Calculated properties

According to RPBE, the NbPd6Au5(001) surface (No. 65) has a surface energy per unit area of 0.9 J m-2.
According to HSE06 hybrid DFT, BaAl2O4 (No. 19) has a calculated smallest direct gap of 5.87 eV. Experimentally, BaAl2O4 (P63) has an optical gap of 6.5 eV (roughly, at 10 K, by ultraviolet excitation spectroscopy, on a powder).
According to HSE06 hybrid DFT, PbSb2O6-type SrSb2O6 (No. 162) has a calculated smallest direct gap of 5.13 eV, a calculated density of 5.43 g/cm^3 and an E_compound − E_competing phases of -127 meV/atom.
At the r2SCANh level, HoBi3Si6O18 (P3) (no spin) shows a volume of 13 Å³ per atom.
At the HSE06 hybrid DFT level, Rb4SnCl6 (No. 167) shows a calculated smallest direct gap of 4.63 eV.
According to r2SCAN meta-GGA, ordered Sr0.25Ca0.75O (No. 12) has a calculated density of 3.86 g/cm^3, an E_compound − E_competing phases of 24 meV/atom and a cohesive energy of the solid of 5.56 eV atom⁻¹.
According to r2SCAN meta-GGA, La12Ni6Zn (No. 204) has a calculated density of 6.61 g/cm^3, an E_compound − E_competing phases of -2 meV/atom, a cohesive energy of the solid of 4.26 eV atom⁻¹ and a DOS(EF) of 0.90 per eV per atom.
According to r2SCAN meta-GGA, Ra2Mg16Ga (R3m) has a net spin moment of 0.0 μ_B/atom.
At the r2SCAN meta-GGA level, the (331) surface of Ta3Re (Fm-3m) shows a work function Φ of 4.3 eV.
At the r2SCAN+rVV10 level, NaCl-type BaPo shows a γ_(111) for the most stable termination of 0.798 J m-2.
At the HSEsol level, SmBi2O4Br (No. 123) shows a ΔEf of -2.1 eV atom⁻¹.
According to r2SCAN+rVV10, the (010) surface of Cs3GeTe3 (C2/c) has an E_vac − E_VBM of 3.4 eV.